We ran r2SCAN on Y$_3$Se$_2$S in Immm and found that its spectral width of the transparent region above the lowest plasmon frequency is 0.00 eV, its hyperbolic window width ΔE is 0.00 eV, its chroma C* is 37, its lightness index L* is 83, its a* (redness/greenness) is -2 and its color coordinate b* is 37.
When AuSr$_2$N in Cmcm is calculated with r2SCAN, the spin polarization P of the electric current (P < 0 for minority spin) is 0.00 %, the minimum plasma frequency over all directions is 0.40 eV, the maximum plasma frequency over all directions is 1.07 eV, the resistivity × mean free path (ρλ) is 240.3 10⁻¹⁶ Ω m², the product of bulk resistivity and mean free path along the most favourable axis is 160.1 10⁻¹⁶ Ω m² and the highest ρλ among the transport axes is 774.3 10⁻¹⁶ Ω m².
We ran r2SCAN on ordered Zr$_{0.75}$Ti$_{0.25}$Zn in P4/mmm and found that its shear modulus of elasticity is 53 GPa and its Young's modulus is 138 GPa.
When ThSrN$_2$ in R-3m is calculated with r2SCAN, the total (electronic + ionic) dielectric constant is 58.0.
When BaZn2O3 in Immm is calculated with HSE06, the calculated direct band gap is 3.68 eV, the ρ is 6.57 g/cm3 and the ΔE vs. competing phases is 44 meV per atom.
When CaB2O4 in Pbcn (no spin) is calculated with HSE06, the E$_{form}$ is -2.81 eV/atom. When CaB2O4 (orthorhombic, Pbcn) is measured, the formation enthalpy is -3.007 eV/atom.
When AlSrSiN$_3$ in Cc (gap: HSE06, wavelength: 589, thickness: 500) is calculated with r²SCAN with independent particles and HSE06's gap, at long wavelengths, the n(0) (IPA) is 2.08 and the static birefringence Δn (IPA) is 0.056.
When the (0001) face of ilmenite-type zinc metagermanate is calculated with r2SCAN, the E$_{vac}$ − E$_{VBM}$ (semilocal DFT) is 6.71 eV and the electron affinity at the semilocal level is 3.51 eV.
When Cu$_2$BaO$_2$ in I4$_1$/amd is calculated with DD-r²SCANH with spin-orbit coupling, the calculated band gap E$_g$ is 2.96 eV.
When AlBa$_2$ in C2/m is calculated with r2SCAN, the root-mean-square band velocity at E$_F$ is 2.00 10⁵ m/s, the ω$_p$,a is 1.58 eV, the plasma frequency ω$_p$ along b is 2.26 eV, the plasma frequency along the c axis is 1.57 eV and the ħω_p,max − ħω_p,min (r²SCAN) is 0.72 eV.
We ran r²SCAN+U with the gap of HSE06, with independent particles on MoFeCa$_3$O$_7$ in Cm and found that its imaginary refractive index k of the film at 248 nm is 1.19 and its n$_{film}$(248 nm) is 2.18.
When Na$_2$KP in Pmmn is calculated with r²SCAN+rVV10, the calculated band gap E$_g$ is 0.74 eV.
We ran r2SCAN on Ru$_2$CoSc$_3$ in Cmmm and found that its principal plasma energy ratio ħω_p,mid/ħω_p,max is 0.71, its integrated solar absorptance A$_{sol}$ of an optically flat surface is 43 %, its visible light transmittance of a film 10 nm thick is 29 %, its localized surface plasmon resonance quality factor −ε$_1$/ε$_2$ at 633 nm is 0.00, its reflectance (633 nm) is 46 % and its difference in %R between polarizations (λ = 633 nm) is 8 points.
When Hf2GaSb3 in P-4m2 is calculated with r2SCAN, the shear modulus of elasticity is 67 GPa and the Young's modulus is 165 GPa.
We ran r2SCAN on the (01-18) face of Fe$_7$Sc$_3$B$_2$ in R-3m and found that its work function φ is 3.89 eV.
We ran HSE06 on YAgCs$_2$Br$_6$ in I4/m and found that its atomic volume is 36.4 Å^3/atom.
When SrAl2SiO3N2 in P212121 is calculated with HSE06, the calculated band gap E$_g$ is 5.29 eV.
When W$_3$Ba$_2$O$_{10}$ in C2/m is calculated with r²SCAN+rVV10, the total magnetic moment per atom is 0.00 Bohr magnetons per atom.
We ran r2SCAN on YZr4N4 in C2/m and found that its shear modulus of elasticity is 119 GPa and its Young's modulus is 298 GPa.
When GaSc$_4$S$_2$ in Cmcm is calculated with r2SCAN, the intraband plasma energy at the r2SCAN level is 2.45 eV, the ρ(300 K) for 8 nm × 8 nm wire from r2SCAN is 73.3 μΩ·cm, the phonon contribution to the electrical resistivity at 77 K (Ziman formula) is 14.54 μΩ·cm, the Drude relaxation time at 300 K (r2SCAN) is 9.0 fs, the phonon-limited (1/ρ)(dρ/dT) at T = 300 K from r2SCAN is 0.366 % per K and the r2SCAN electrical resistivity anisotropy ratio (max/min) is 3.03.
When InSc$_2$O in Cmcm is calculated with r2SCAN, the κ-weighted median phonon MFP (r2SCAN, BTE, 300 K) is 25.5 nm and the Γ$_{4ph}$/Γ$_{total}$ of heat-carrying phonons at 300 K (r2SCAN, BTE) is 11.1 %.
We ran HSEsol on Nb$_2$RbPSe$_{10}$ in Pc and found that its total magnetic moment per atom is 0.00 Bohr magnetons per atom.
We ran r2SCAN on the (10-10) face of HgTi$_2$N in P6$_3$/mmc and found that its work function φ is 4.01 eV.
When ZnMnO3 in R-3 is calculated with hybrid HSE06, Reuss's bound at 300 K, the Reuss bulk modulus B$_R$ at 300 K (HSE06) is 174.2 GPa.
When Gd$_6$C$_3$Cl$_5$ in C2/m is calculated with r2SCAN, the atomic volume is 22.1 Å^3/atom. Experiment gives Gd6C3Cl5 (C2/m) a volume of 22.19 Å³/atom (diffraction).
When monoclinic AlGaO$_3$ in C2/m is calculated with r2SCAN, the ρ is 4.80 g/cm3, the ΔE vs. competing phases is 26 meV per atom and the E$_{coh}$ is 5.66 eV/atom.
When SnIn$_2$CdP$_4$ in I-42m (temperature: 300, bands: hse06, carriers: holes, doping: 19) is calculated with phonons at Γ and the response to a field (r²SCAN+rVV10), the ε$_s$ (AMSET input) is 12.9 and the effective polar optical phonon energy ħω_po is 40 meV.
When ordered ZnTe$_{0.5}$S$_{0.5}$ in P-4m2 is calculated with r²SCAN+rVV10, the electron DOS mass is 0.18 m0, the valence-band DOS effective mass is 1.34 m0, the smallest splitting between the lowest and next conduction bands near the conduction band minimum is 1.56 eV, the smallest principal value of the conduction-band effective mass tensor is 0.17 m0, the largest principal value of the conduction-band effective mass tensor is 0.19 m0 and the energy separation between the CBM and the opposite-spin conduction band edge is 0.00 eV.
We ran r²SCAN with the coupling to phonons on PdNi$_2$Zr$_2$ in P4/mbm and found that its electronic heat capacity coefficient calculated with r2SCAN, after any correction for spin-orbit interaction is 10.18 mJ/(mol K²).
When the (0001) surface of Zn4TlP3 in R-3m is calculated with r²SCAN+rVV10, the IP is 3.56 eV.
We ran r²SCAN+rVV10 on W$_4$Mg$_4$La$_5$NaO$_{24}$ in Cm and found that its ρ is 6.71 g/cm3, its ΔE vs. competing phases is 8 meV per atom and its E$_{coh}$ is 6.55 eV/atom.
When K$_2$Te$_2$ (potassium ditelluride) in P6$_3$/mmc is calculated with r2SCAN, the ρ is 3.29 g/cm3, the ΔE vs. competing phases is -13 meV per atom and the E$_{coh}$ is 2.58 eV/atom.